Q: What does r²SCAN give for tetragonal HfSiS in P4/nmm?
A: The average volume per atom is 17 Å^3/atom.
Measurements on it find a volume of 16.52 Å³/atom (diffraction).

Task: estimate the r²SCAN result for the (110) surface of Rh2Pd6ZnIn7 in Fd-3m.
Answer: ΔE_ads of undissociated H2 at the r²SCAN level -0.45 eV

Task: estimate the r²SCAN result for triclinic SrPd5Pt3TlSi8 in P1.
Answer: DOS at EF 0.147 per eV per atom

Q: What does r²SCAN give for tetragonal Ti21N23 in P4/mmm?
A: The weighted surface energy of the Wulff shape is 0.89 J m-2, the area fraction of the dominant facet family in the Wulff shape is 57 %, the flatness of the equilibrium crystal shape is 2.7, the elongation of the Wulff shape is 1, the Wadell sphericity of the Wulff polyhedron is 0.72 and the formation energy ΔEf for a 5 nm crystallite is -1.746 eV atom⁻¹.

Task: estimate the HSE06 result for alpha-Ga2O3 in R-3c.
Answer: calculated min. direct gap 4.95 eV
Experimentally, Ga2O3 (R-3c) has a smallest direct gap of 5.3 eV (α (corundum)).

Q: What does r²SCAN give for the (100) surface of tetragonal Pd7IrS8 in P-4 (slab: large)?
A: The energy of hydrogen adsorption with the regularized-restored SCAN (r²SCAN) functional is -0.49 eV, the energy of sulfur adsorption with the regularized-restored SCAN (r²SCAN) functional is 0.06 eV and the E_ads(H) − E_ads(S) (r2SCAN) is -0.55 eV.

Q: What does HSE06 give for orthorhombic ScCoGe in Pnma?
A: The calculated bandgap energy is 0.0 eV.

Q: What does a learned potential, on slabs that it relaxed and DFT didn't give for monoclinic Sr8B7O2N11S4 in C2?
A: The Wulff-averaged surface energy from slabs optimized by a machine learning interatomic potential without DFT relaxation is 0.72 J m-2, the area fraction of the dominant facet family in the Wulff shape (MLIP-relaxed slabs, no DFT relaxation) is 46 %, the flatness of the equilibrium crystal shape from slabs relaxed with a machine-learning potential rather than DFT is 1.35, the equilibrium crystal shape (ECS) elongation from MLFF-relaxed slabs without DFT relaxation is 1.49 and the sphericity of the equilibrium crystal shape from slabs relaxed with a machine-learning potential rather than DFT is 0.80.

Q: What does r²SCAN give for Ag4Cd2Al3 in Amm2?
A: The E_form is 0.0 eV atom⁻¹.

Q: What does r²SCAN give for the (013) surface of orthorhombic TiCoP in Pnma (spin-paired calculation)?
A: The surface energy γ is 2.4 J m-2.

Task: estimate the vdW-DF-cx result for hexagonal ErCl2 in P6_3/mmc.
Answer: ρ 5.34 g/cm^3 and energy relative to competing phases 50 meV atom⁻¹

Task: estimate the r²SCAN result for the (0001) surface of delta-WN (remark: on (0001), with the saddle 0.30 eV below the gas).
Answer: H2O dissociation barrier starting from the gas-phase molecule at the r2SCAN level 0.00 eV

Task: estimate the r2SCAN+U result for pyrochlore Lu2Mn2O7.
Answer: E_form -2.9 eV atom⁻¹

Task: estimate the r²SCAN result for the (001) surface of NiCu2Zn in P4/mmm (no spin).
Answer: surface energy γ 1.8 J m-2

Q: What does r²SCAN give for tetragonal RbHf2N3 in I4/mmm?
A: The average volume per atom is 16 Å^3/atom.

Q: What does HSE06, as a correction to r2SCAN+rVV10 give for the (001) surface of Ge4Se7F2 in C2?
A: The HSE06 ionisation potential (IP) for the lowest-energy facet is 6.93 eV and the electron affinity (EA) from the HSE06 hybrid functional is 4.15 eV.